| Compound | Functional | Average volume per atom [Å3/atom] | expt. |
|---|---|---|---|
| NiAs-type NbS | DFT (PBEsol) | 15 | volume = 15.42 Å³/atom (diffraction) |